Calculated properties

| compound | symmetry | case | method | remark | result | observed |
|---|---|---|---|---|---|---|
| Sc2InN3 | P-3m1 | Hg substituting for In, under +3% of biaxial strain in the (0001) plane ({111} on the underlying cubic axes), 1 in 4 | DFT-HSE06 | - | calculated widest gap near the Fermi level 1.939 eV; calculated gap between filled and empty levels 0.000 eV | - |
| PdCo₃ | Imm2 | (1 0 0) face, 5.1 Å film | DFT-PBE | - | work function 4.11 eV | - |
| sphalerite zinc(II) selenide | - | (1 1 0) face, 15.9 Å film | DFT-PBEsol | - | calculated band gap 1.59 eV | bulk ZnSe (F-43m): band gap 2.58 eV (298 K) |
| MgSnN₂ (magnesium tin nitride) | P3m1 | (112̄0) face, 3.5 Å film | HSE03 | - | calculated smallest direct gap 2.185 eV | bulk MgSnN2 (alloy, Fm-3m): band gap 2.3 eV |
| ZB gallium(III) arsenide | - | (1 1 0) face, 6.1 Å film | DFT-PBE | - | electron affinity 4.66 eV | electron affinity 4.07 eV (single crystal, (110) face, photoelectric threshold minus gap) |
| ordered YOBr₀.₇₅Cl₀.₂₅ | I4mm | - | DFT-PBE | - | hole mass (harmonic mean over directions) 1.028 m_e | - |
| CdI2-type tin(IV) selenide | - | isolated sheet, 3 layers | MACE-MPA-0+D3(BJ) (machine-learned potential) | - | cleavage energy 0.39 J/m² | - |
| ordered Cd₀.₄Zn₀.₆Se₀.₈Te₀.₂ | Imm2 | (1 0 0) face, 6.3 Å film | DFT (LDA) | - | ionization potential 5.58 eV | - |
| GeSb2Se2Te2 | R3m | sheet, 1 layer | PBE+D2 | doubtful | ionization potential 5.74 eV | - |
| Cu₃Pt₂ | R3̄m | (101̄1) face, 9.2 Å film | DFT-PBE | - | work function 4.92 eV | - |
| 2H-aluminium phosphide | - | (101̄0) face, 10.1 Å film | DFT-HSE06 | - | calculated smallest direct gap 2.707 eV | bulk AlP (F-43m): smallest direct gap 3.62 eV (experimental value from Madelung's handbook) |
| CdAs | - | slab cut parallel to the (010) plane, about 8 Å thick | DFT-PBE | - | ionization potential 4.55 eV | - |